Computed values

DFT (r2SCAN) gives BiCaF7 (space group P21) a V/N of 16.0 Å³/atom.

DFT (r2SCAN) gives KRh2AsTe (space group P4/nmm) a V/N of 23.3 Å³/atom.

DFT (r2SCAN) predicts that Y2Se3S (space group Pc) has a V/N of 22.5 Å³/atom.

DFT (r2SCAN) gives Ni3Hf3Sb4 (space group R3m) (spin-restricted) a V/N of 21.2 Å³/atom.

DFT-PBE predicts that CuS6 (space group C2) has a V/N of 34.0 Å³/atom.

DFT (r2SCAN) gives IrSiP (space group Pmn21) a V/N of 15.2 Å³/atom.

DFT (r2SCAN) predicts that rhombohedral CsGeI3 has a V/N of 44.7 Å³/atom. In experiments on CsGeI3 (R3m), the volume is 42.79 Å³/atom (293 K, diffraction).

r²SCAN+rVV10 gives NaOH·2H2O (space group Cm) a V/N of 9.0 Å³/atom.

r²SCAN+rVV10 predicts that SbBr3 (space group R-3) (spin-restricted) has a V/N of 35.3 Å³/atom. When SbBr3 (P212121) is measured, the volume is 34.39 Å³/atom (diffraction).

DFT-PBE gives Mn2Fe7Pt3Si8 (space group Pmmm) a V/N of 11.8 Å³/atom.

DFT (r2SCAN) gives CeB4C2 (space group I4/mmm) a V/N of 8.5 Å³/atom.

DFT-PBE predicts that NiS3 (space group P21) has a V/N of 23.9 Å³/atom.

vdW-DF-cx gives SmSCl (space group Pmmn) a V/N of 27.4 Å³/atom.

DFT (r2SCAN) gives SnPbCs (space group P1) a V/N of 46.9 Å³/atom.

DFT (r2SCAN) predicts that TcOsInO6 (space group P-421m) has a V/N of 11.6 Å³/atom.

DFT-PBE predicts that GaPtIrMg (space group F-43m) has a V/N of 14.8 Å³/atom.

DFT (r2SCAN) predicts that AlLiSiO4 (space group Pc) has a V/N of 11.5 Å³/atom. When AlLiSiO4 (Pna21) is measured, the volume is 11.54 Å³/atom (diffraction).

r²SCAN+rVV10 predicts that orthorhombic Cu2GeSe3 (space group Imm2) has a V/N of 21.3 Å³/atom. In the lab, Cu2GeSe3 (Cc) shows a volume of 21.48 Å³/atom (293 K, diffraction).

r²SCAN+rVV10 predicts that VTiF6 (space group R-3) has a V/N of 12.7 Å³/atom.

r²SCAN+U+rVV10 predicts that V2NbCl6 (space group P-31c) has a V/N of 21.7 Å³/atom.

DFT (r2SCAN) gives GaMnFe2 (space group I4/mmm) a V/N of 12.8 Å³/atom.

DFT-PBE gives La2Li2Sb3As (space group I4mm) a V/N of 25.6 Å³/atom.

r²SCAN+rVV10 gives InMg2LiTe4 (space group Cmc21) a V/N of 33.0 Å³/atom.

DFT (r2SCAN) gives Sn5Ru8Mg3 (space group Pm-3m) a V/N of 15.7 Å³/atom.